* Ca2Ti2MnO8 (C2/m), +2% biaxial strain in the (001) plane: PBEsol (remark: without LO-TO splitting) highest phonon wavenumber at q = 0 (without LO–TO splitting) 660 cm^-1
* ClPZn$_2$ (P3m1), -3.6% (0001) biaxial strain: PBE+D3(BJ) average volume per atom 20.9 Å3/atom
* Al$_2$LiNaO$_4$ (Pc), +2% (100) biaxial strain: PBE lattice parameter a 5.034 Å, b-axis length 6.945 Å, cell parameter along the c axis 5.513 Å, density ρ 2.548 g/cm³, mean distance to the closest neighbouring atom 1.860 Å, shortest Al–X distance (X in the first shell) 1.751 Å
* Cs$_2$I$_6$Sn double perovskite: r²SCAN+SOC incompressibility 10 GPa
* Rb2CdF2Cl2 (P4/mmm): PET-MAD-S 1.6+D3(BJ) (machine-learned potential) (remark: without LO-TO splitting) highest phonon wavenumber at q = 0 (without LO–TO splitting) 354 cm^-1
* alpha-quartz SiO2 (P3221): PBE0@PBE theoretical minimum direct band gap 8.614 eV [measured: SiO2 (P42/mnm): optical gap = 8.75 eV (single crystal, 290 K, optical absorption threshold)]
* HfO$_4$Zr (Pc), under 7.5 GPa pressure: PBEsol relative volume change -4.586 %
* hexagonal Na$_3$Sb: GW (G0W0@PBE) theoretical minimum direct band gap 1.037 eV [measured: band gap = 1.1 eV (hexagonal, Na3As type, n-type)]
* zinc-blende GaN: PBEsol average volume per atom 11.4 Å3/atom [measured: GaN (P63mc): volume = 11.52 Å³/atom (diffraction)]
* Mo$_3$S$_4$Se$_4$W (P3m1), +1% (0001) biaxial strain: r²SCAN+D3(BJ) lattice parameter a 3.267 Å, cell parameter along the c axis 25.25 Å, density ρ 6.517 g/cm³, mean distance to the closest neighbouring atom 2.463 Å, shortest Mo–X distance (X in the first shell) 2.415 Å, longest Mo bond length in the first coordination shell 2.527 Å
* Co$_2$IrRuSi$_8$ (R3m): PET-OMat-S (machine-learned potential) G$_{Hill}$ 49.15 GPa, aggregate Young's modulus Y (VRH) 133.3 GPa, stiffness matrix element C11 208.4 GPa, stiffness matrix element C12 106.5 GPa, stiffness matrix element C13 132.0 GPa, stiffness matrix element C33 238.8 GPa
* S$_3$SeTeZn$_5$ (Imm2), -1% (001) biaxial strain: WC (remark: doubtful) hole effective mass (harmonic mean over directions) 0.460 mₑ